With PBE, we obtain for a Fe-for-Ga substitution (site 2 of 3) in Ga₅AlAs₆ (P2) (1 in every 10 substituted) a unit-cell edge length a of 5.749 Å, a lattice parameter b of 5.748 Å, a lattice constant c of 9.096 Å, an average distance from the impurity site to the 4 nearest atoms of 2.427 Å and a volumetric strain based on volume per atom of -0.617 %.
Calculations on Ta₃B₄ (Immm) with r2SCAN yield a unit-cell edge length a of 3.134 Å, a lattice parameter b of 3.285 Å and a lattice constant c of 14.01 Å. Experiment gives it a = 3.133 Å (on the paper's own axes).
With PBE+D3(BJ), we obtain for BiSbSeTe2 (R3m) a unit-cell edge length a of 4.241 Å, a lattice constant c of 29.28 Å, a density ρ of 7.264 g/cc, a mean nearest-neighbor separation of 2.977 Å and an average layer spacing d_avg of 9.759 Å.
With PBEsol, we obtain for a P-for-Se substitution in PbCdSeTe (R3m) (1 in every 7 substituted) a unit-cell edge length a of 4.254 Å, a lattice constant c of 20.68 Å, an average distance from the impurity site to the 6 nearest atoms of 2.808 Å and a volumetric strain based on volume per atom of -1.440 %.
Calculations on InGaSSe (P3m1) with PBE+D3(BJ) yield a unit-cell edge length a of 3.811 Å, a lattice constant c of 16.11 Å, a density ρ of 4.845 g/cc, a mean nearest-neighbor separation of 2.510 Å and an average layer spacing d_avg of 8.056 Å.
With PBE, we obtain for Ge substituting for P (next to 2 B) in GaB2P3 (I-4m2) (1 in 15) a unit-cell edge length a of 3.386 Å, a lattice constant c of 15.17 Å, an average distance from the impurity site to the 2 nearest atoms of 2.092 Å and a volumetric strain based on volume per atom of 0.619 %.
With PBEsol, we obtain for Sn3Si5 (P1) a unit-cell edge length a of 4.087 Å, a lattice parameter b of 7.166 Å and a lattice constant c of 7.209 Å.
Calculations on a Bi-for-Ge substitution (site 8 of 13) in ordered Sn₀.₀₆₂₅Ge₀.₈₁₂₅Si₀.₁₂₅ (P3m1) (1 in every 39 substituted) with PBE yield a unit-cell edge length a of 4.100 Å, a lattice constant c of 26.96 Å, an average distance from the impurity site to the 4 nearest atoms of 2.803 Å and a volumetric strain based on volume per atom of 1.827 %.
With PBE, we obtain for SnGe (P63/mmc) a unit-cell edge length a of 4.106 Å, a lattice constant c of 6.859 Å, a density ρ of 6.347 g/cc, a mean nearest-neighbor separation of 2.925 Å and a minimum atomic pair distance r_min of 2.925 Å.
With rev-vdW-DF2, we obtain for nevskite (bismuth monoselenide) a unit-cell edge length a of 4.245 Å and a lattice constant c of 22.98 Å. In the lab, BiSe (P-3m1) shows a = 5.99 Å (298 K).
Calculations on zinc orthosilicate (Pbam) with PBEsol yield a unit-cell edge length a of 4.926 Å, a lattice parameter b of 9.368 Å, a lattice constant c of 2.778 Å, a density ρ of 5.772 g/cc, a mean nearest-neighbor separation of 1.855 Å and a minimum atomic pair distance r_min of 1.803 Å. Experiment gives Zn2SiO4 (willemite, R-3) a density of 4.04 g/cm³ (specific gravity of natural mineral).
Calculations on a Sn-for-Al substitution (site 3 of 3) in ordered In₀.₅Al₁.₅O₃ (R3) (1 in every 12 substituted) with PBEsol yield a unit-cell edge length a of 5.039 Å, a lattice constant c of 13.44 Å, an average distance from the impurity site to the 6 nearest atoms of 2.077 Å and a volumetric strain based on volume per atom of 3.931 %.
With r2SCAN, we obtain for Mg₂CdZnS₄ (R3m) a unit-cell edge length a of 3.986 Å and a lattice constant c of 39.23 Å.
Calculations on a S-for-P substitution in MgCdPI (P3m1) (ε_biaxial = -1%, strain plane (0001) in the ordered-cell basis, doping level 1/9) with PBE yield a unit-cell edge length a of 4.302 Å, a lattice constant c of 8.217 Å, an average distance from the impurity site to the 4 nearest atoms of 2.540 Å and a volumetric strain based on volume per atom of 0.357 %.
Calculations on a Ga-for-Hg substitution in ordered Cd₀.₅Hg₀.₅Te (P3m1) (1 in every 9 substituted) with LDA yield a unit-cell edge length a of 4.564 Å, a lattice constant c of 7.390 Å, an average distance from the impurity site to the 4 nearest atoms of 2.673 Å and a volumetric strain based on volume per atom of -0.309 %.
Calculations on ScAlPAs (Pmn2₁) with PBEsol yield a unit-cell edge length a of 4.084 Å, a lattice parameter b of 7.734 Å and a lattice constant c of 5.621 Å.
Calculations on an In-for-Hf substitution in yttrium hafnate pyrochlore (1 in every 8 substituted) with PBE yield a unit-cell edge length a of 10.52 Å, an average distance from the impurity site to the 6 nearest atoms of 2.160 Å and a volumetric strain based on volume per atom of 0.459 %.
Calculations on CsCrS₂ (R3̄m) with r2SCAN yield a unit-cell edge length a of 3.719 Å and a lattice constant c of 23.17 Å.
With PBE+D3(BJ), we obtain for Bi₄Se₃ (C2/m) a unit-cell edge length a of 7.354 Å, a lattice parameter b of 4.292 Å, a lattice constant c of 13.47 Å, a density ρ of 8.538 g/cc, a mean nearest-neighbor separation of 2.959 Å and a mean Se–neighbor distance (3 nearest neighbors) of 2.956 Å.
With r2SCAN, we obtain for alpha-NaH₂N a unit-cell edge length a of 7.794 Å, a lattice parameter b of 9.001 Å and a lattice constant c of 10.13 Å. When it is measured, a = 8.949, b = 10.456, c = 8.061 Å (on the paper's own axes).
Calculations on TiHfGe₂Si₂ (F222) with PBEsol yield a unit-cell edge length a of 4.979 Å, a lattice parameter b of 8.533 Å, a lattice constant c of 8.830 Å, a density ρ of 7.573 g/cc, a mean nearest-neighbor separation of 2.622 Å and a mean Hf–neighbor distance (10 nearest neighbors) of 2.775 Å.
Calculations on a Tl-for-Ba substitution in cubic barium metastannate (1 in every 8 substituted) with PBEsol yield a unit-cell edge length a of 4.127 Å, an average distance from the impurity site to the 12 nearest atoms of 2.917 Å and a volumetric strain based on volume per atom of -0.588 %.
With PBEsol, we obtain for Au substituting for Cu in Cu (Fm-3m) (1 in 27) a unit-cell edge length a of 3.591 Å, an average distance from the impurity site to the 12 nearest atoms of 2.585 Å and a volumetric strain based on volume per atom of 2.132 %.
Calculations on ordered AlP₀.₄As₀.₆ (R3m) with PBE yield a unit-cell edge length a of 3.987 Å, a lattice constant c of 48.84 Å, a density ρ of 3.124 g/cc, a mean nearest-neighbor separation of 2.425 Å and a minimum atomic pair distance r_min of 2.387 Å.
With PBEsol, we obtain for an Ag-for-Cu substitution in L11 PtCu (dopant: Ag, 12.5%) a unit-cell edge length a of 2.702 Å, a lattice constant c of 13.04 Å, an average distance from the impurity site to the 12 nearest atoms of 2.715 Å and a volumetric strain based on volume per atom of 2.078 %.
Calculations on a P-for-Se substitution (site 1 of 4) in Pb₃Sn₂SSe₄ (R3m) (dopant: P, 8.33%) with r2SCAN yield a unit-cell edge length a of 4.281 Å, a lattice constant c of 52.43 Å, an average distance from the impurity site to the 6 nearest atoms of 2.913 Å and a volumetric strain based on volume per atom of -1.715 %.
With r2SCAN, we obtain for Mg substituting for Co (6-fold site) in Co3S4 (I41/amd) (1 in 12) a unit-cell edge length a of 6.633 Å, a lattice constant c of 9.286 Å, an average distance from the impurity site to the 6 nearest atoms of 2.452 Å and a volumetric strain based on volume per atom of 3.187 %.
Calculations on Sb2SSeI2 (Pmn21) with PBE+D3(BJ) yield a unit-cell edge length a of 4.082 Å, a lattice parameter b of 8.550 Å and a lattice constant c of 10.25 Å.
With PBE+D3(BJ), we obtain for an Al-for-vanadium substitution in MoVS₄ (P3̄m1) (dopant: Al, 25%) a unit-cell edge length a of 3.157 Å, a lattice constant c of 23.73 Å, an average distance from the impurity site to the 6 nearest atoms of 2.357 Å and a volumetric strain based on volume per atom of 1.287 %.
With PBE+D3(BJ), we obtain for a Bi-for-Se substitution in WVS₂Se₂ (P6̄m2) (1 in every 8 substituted) a unit-cell edge length a of 3.175 Å, a lattice constant c of 12.71 Å, an average distance from the impurity site to the 3 nearest atoms of 2.889 Å and a volumetric strain based on volume per atom of 1.329 %.
With r²SCAN+D3(BJ), we obtain for a Cd-for-Al substitution (site 3 of 4) in ordered AlSe₀.₇₅S₀.₂₅ (P3m1) (1 in every 16 substituted) a unit-cell edge length a of 3.729 Å, a lattice constant c of 16.12 Å, an average distance from the impurity site to the 4 nearest atoms of 2.611 Å and a volumetric strain based on volume per atom of 0.360 %.
Calculations on ordered In₀.₅Ga₀.₅S (R3m) with PBE+D3(BJ) yield a unit-cell edge length a of 3.729 Å, a lattice constant c of 23.65 Å, a density ρ of 4.348 g/cc, a mean nearest-neighbor separation of 2.445 Å and an average layer spacing d_avg of 7.884 Å.